Simulation summary

Compound, Symmetry, Case, Method, Remark, Result, observed
As4Se2S3, C2/c, -2.4% uniaxial strain along [100], HSE06+D3(BJ), doubtful, Im(ñ) at 589 nm 0.382, -
Zr3In2Ga, P4/mmm, -0.75% [100] uniaxial strain, GAM, -, density of states N(E) averaged over approximately EF ± 0.2 eV 0.803 states/eV per atom; ΔE vs. the undeformed cell 0.737 meV/atom; uniaxial normal stress (compression negative) -1.123 GPa, -
Sc4Tl4Te7Se, R3m, -, LDA, doubtful: it includes the strain energy of another functional's geometry, formation energy -0.9 eV per atom, -
AgNi2IO6, R3, +1% biaxial strain in the (0001) plane, HSE06, not the ground state, maximum site-projected spin moment 1.778 μ_B; ΔE vs. the undeformed cell 1.924 meV/atom; mean in-plane stress σ∥ (positive = tensile) 2.640 GPa, -
BaMgBi2, I4/mmm, -, SevenNet-0 (machine-learned potential), without LO-TO splitting, highest phonon wavenumber at q = 0 (without LO–TO splitting) 185 cm⁻¹, -
Ir5CoAl4, P4/mmm, -, LDA, -, density of states N(E) averaged over approximately EF ± 0.2 eV 0.547 states/eV per atom; DOS spin polarization near EF -59.53 %; maximum site-projected spin moment 1.887 μ_B, -
BaSrHf2O6, Fm-3m, -, LDA, -, cell volume per atom 14 Å3/atom, -
Sc2S3, Fddd, at 1 GPa, DD-r2SCANH, -, calculated band gap 2.2 eV, "Sc2S3 (Fddd) at ambient pressure: band gap 2.53 eV (powder, diffuse reflection spectroscopy)"
CrMoAs2, Pmc21, under 4 GPa, r2SCAN, -, length of lattice vector a 3.276 angstrom; unit-cell parameter b 6.207 angstrom; c-axis lattice parameter 5.804 angstrom; theoretical density 8.379 g/cm³; average nearest-neighbor distance 2.438 angstrom; d_min(Cr–first shell) 2.398 angstrom, -
Zr2NiAsP, P63/mmc, -, vdW-DF3-opt2, -, density of states N(E) averaged over approximately EF ± 0.2 eV 0.194 states/eV per atom, -
C3Te2, Cmce, under 4 GPa, r2SCAN+D3(BJ), -, theoretical density 5.664 g/cm³; average nearest-neighbor distance 1.638 angstrom; d_min(C–first shell) 1.300 angstrom; distance from C to its farthest first-shell neighbor 1.300 angstrom; ΔV/V0 -33.99 %, -
Ir4HgAl3, P4/mmm, using the Ir4HgGa3 cell parameters, r2SCAN, -, average nearest-neighbor distance 2.640 angstrom; mean radius of the first coordination shell around the aluminum site 2.745 angstrom, -